Formula  Space group  Method  Atomic volume [Å3/atom]  measured
Na3Bi2PuTe6  C2/m  r²SCAN+rVV10  32.4  -
Fe₃Ni₃Ir₂  Immm, orthorhombic  r²SCAN  12.1  -
HfPd₂Cu  Pmmn, orthorhombic  r²SCAN  15.3  -
double perovskite Ba₂InSbO₆  -  r²SCAN  14.2  -
C₉H₁₁FN₆O₂  P1̄, triclinic  r²SCAN+rVV10  9.1  -
NaSmCl₄  P1̄, triclinic  r²SCAN+rVV10  25.2  -
Cs5Au2OI  Immm  r²SCAN+rVV10  43.3  -
ordered LiBr₀.₅Cl₀.₅  P3m1, trigonal  r²SCAN  22.7  -
Fe₂RuSi  P4mm, tetragonal  r²SCAN  11.9  -
Zr₃Pd₂Al₇  R3̄m, rhombohedral  r²SCAN  16.9  -
C₆H₁₆Cl₂N₁₂O  Cmc2₁, orthorhombic  r²SCAN+rVV10  9.2  volume 9.78 Å³/atom (210 K, diffraction)
hexagonal SrCoO₃  -  r²SCAN+U  11.9  SrCoO3 (Pm-3m): volume 11.23 Å³/atom (diffraction)
Pt₆CuGa  Fm3̄m, cubic  r²SCAN  14.7  -
BaNi₃Si₂  C2/m, monoclinic  r²SCAN  17.4  -
CsRbTiF₆  P312, trigonal  r²SCAN  22.5  -
AgNiF₃  R3̄c, rhombohedral  r²SCAN+U  12.2  -